Computed values

α-CaGe2 / DFT-r2SCAN / net magnetic moment μ 0.00 μB/atom
Ca4PbO5 in R-3m, No. 166, ISPIN = 1 / r2SCAN+rVV10 / enthalpy of formation -2.82 eV/atom
Ba2GeH4 in Fmm2, No. 42 / DFT-HSE06 / computed E_g 1.21 eV
RbCu2TaTe4 in Ama2, No. 40 / DFT-PBE / net magnetic moment μ 0.00 μB/atom
HoIr2BeSi in I4mm, No. 107 / DFT-PBE / enthalpy of formation -0.90 eV/atom
NbI3 in P6_3/mcm, No. 193 / DFT-HSE06 / net magnetic moment μ 0.00 μB/atom
fluorite-type SrF2(110) / DFT-r2SCAN / surface energy γ 0.59 J/m2; vs experimental value: SrF2 (fluorite, Fm-3m): surface energy = 0.356 J/m² (controlled cleavage)
Cs2LiLaBi2 in P-4m2, No. 115 / DFT-r2SCAN / net magnetic moment μ 0.00 μB/atom
KPd3Br7 in R3, No. 146 / r2SCAN+rVV10 / enthalpy of formation -0.56 eV/atom
MgFe(SO4)2 in C2/m / r2SCAN+U / maximum atomic magnetic moment μ_max 3.46 μB / saturation magnetisation μ_0M_s 0.34 T / energy advantage of parallel spin alignment over the best alternative arrangement 0.0 meV per magnetic atom
BiCrO4 in P6_222, No. 180 / r2SCAN+U (remark: the magnetic order is undecided) / net magnetic moment μ 0.17 μB/atom
LiNiO2 in C2/m / r2SCAN+U+rVV10 / computed E_g 0.57 eV; vs experimental value: LiNiO2 (R-3m): band gap = 0.4 eV (powder)
Li5InTe4 in I-4 / HSEsol / computed min. direct gap 2.75 eV / density ρ 3.91 g/cc / decomposition energy ΔE_d (compound minus competing phases) 78 meV per atom
BaCoF4 in I-42m / DFT-r2SCAN / enthalpy of formation -3.10 eV/atom
Rb2CuAuSe2 in P2/m, No. 10 / DFT-r2SCAN / computed E_g 1.57 eV
NaLa3ZnO6 in R-3c, No. 167 / r2SCANh / enthalpy of formation -2.91 eV/atom
KHgCl3 in Pnma, No. 62 / r2SCAN+rVV10 / enthalpy of formation -1.46 eV/atom; vs experimental value: KHgCl3 (phase not stated): formation enthalpy = -671.1 kJ/mol
Y2BrCl2 in C2/m, No. 12 / r2SCAN+rVV10 / density ρ 4.12 g/cc / decomposition energy ΔE_d (compound minus competing phases) 10 meV per atom / crystal binding energy relative to isolated atoms 4.64 eV/atom
RbCu2F5 in C2/c, No. 15 / DFT-r2SCAN / maximal altermagnetic spin-splitting energy 0.22 eV / average AM spin splitting 0.049 eV / energy gain of the most stable altermagnetic configuration over the lowest non-altermagnetic one 4.9 meV per magnetic atom
BaSrF4 in P-6, No. 174 / DFT-r2SCAN / net magnetic moment μ 0.00 μB/atom
Nd2Th3O9 in I-4m2, No. 119 / DFT-r2SCAN / density ρ 8.49 g/cc / decomposition energy ΔE_d (compound minus competing phases) 54 meV per atom
TaSbIF7 in P-1, No. 2, ISPIN = 1 / r2SCAN+rVV10 / computed E_g 3.47 eV
Sr7NbSi2N9 in P21/m / G0W0@r2SCAN / offset of the lowest direct bandgap above the fundamental bandgap in one-shot GW before excitonic corrections 0.00 eV
CrAt3 in P63/mcm / r2SCAN+rVV10 / mean atomic volume 38.0 Å3/atom